Computed values

Task: estimate the DFT-PBEsol result for orthorhombic PtIrGeSi (Pmn21).
Answer: unit-cell edge length a 3.599 Å, lattice parameter b 5.501 Å, c 6.095 Å, density ρ 13.43 g/cm³, mean nearest-neighbour distance 2.437 Å and closest atom–atom distance 2.422 Å

Q: What does DFT-PBE give for rhombohedral scandium lanthanum aluminum oxide Sc2LaAlO6 (R3)?
A: The unit-cell edge length a is 5.425 Å and the c is 14.45 Å.

Q: What does DFT-PBEsol give for antimony at a substitutional site in elemental silicon (on 1 of 32 sublattice sites)?
A: The unit-cell edge length a is 5.461 Å, the mean distance between the dopant and its 4 nearest neighbours is 2.571 Å and the relative change in volume per atom is 1.418 %.

Task: estimate the DFT-PBE result for a tin substitutional on bismuth (site 3 of 3) in rhombohedral bismuth aluminum oxide Bi3AlO6 (R3) (on 1 of 9 sublattice sites).
Answer: unit-cell edge length a 5.798 Å, c 14.62 Å, mean distance between the dopant and its 6 nearest neighbours 2.129 Å and relative change in volume per atom -3.010 %

Q: What does DFT-r2SCAN give for Cd substituting for In in InGa3Sb4 (P-43m) (1 in 4)?
A: The unit-cell edge length a is 6.235 Å, the mean distance between the dopant and its 4 nearest neighbours is 2.754 Å and the relative change in volume per atom is -0.383 %.

Task: estimate the DFT-PBEsol result for LuF3 (P-3c1).
Answer: unit-cell edge length a 6.646 Å, c 6.841 Å, density ρ 8.831 g/cm³, mean nearest-neighbour distance 2.252 Å and closest atom–atom distance 2.222 Å
Experimentally, LuF3 (Pnma) has a density of 8.3 g/cm³.

Task: estimate the DFT-PBE result for an aluminum substitutional on germanium (site 1 of 3) in monoclinic germanium carbide (C2) (on 1 of 15 sublattice sites).
Answer: unit-cell edge length a 4.200 Å, lattice parameter b 20.45 Å, c 2.720 Å, mean distance between the dopant and its 2 nearest neighbours 1.978 Å and relative change in volume per atom -1.510 %

Q: What does DFT-r2SCAN give for orthorhombic Sn2SiC (Pmn21)?
A: The unit-cell edge length a is 3.148 Å, the lattice parameter b is 9.085 Å, the c is 5.311 Å, the density ρ is 6.067 g/cm³, the mean nearest-neighbour distance is 2.239 Å and the average Sn nearest-neighbor distance is 2.600 Å.

Q: What does DFT-PBE give for trigonal tantalum niobium carbide Ta2NbC3 (P-3m1)?
A: The unit-cell edge length a is 3.167 Å, the c is 7.764 Å, the density ρ is 12.08 g/cm³, the mean nearest-neighbour distance is 2.233 Å and the closest atom–atom distance is 2.226 Å.

Task: estimate the DFT (LDA) result for rhombohedral strontium silver copper silicide SrAgCuSi (R3m).
Answer: unit-cell edge length a 4.215 Å, c 15.76 Å, density ρ 5.900 g/cm³, mean nearest-neighbour distance 2.628 Å and closest atom–atom distance 2.437 Å

Q: What does DFT-PBEsol give for trigonal Mg2AsI (P3m1)?
A: The unit-cell edge length a is 4.118 Å, the c is 7.185 Å, the density ρ is 3.941 g/cm³, the mean nearest-neighbour distance is 2.694 Å and the closest atom–atom distance is 2.611 Å.

Task: estimate the DFT-PBE result for hcp Au (P63/mmc).
Answer: unit-cell edge length a 2.921 Å, c 4.873 Å, density ρ 18.16 g/cm³, mean nearest-neighbour distance 2.921 Å and closest atom–atom distance 2.921 Å
In the lab, it shows a = 2.9, c = 4.88 Å (diffraction). In the lab, Au (fc cubic, Fm-3m) shows a density of 19.3 g/cm³ (293 K).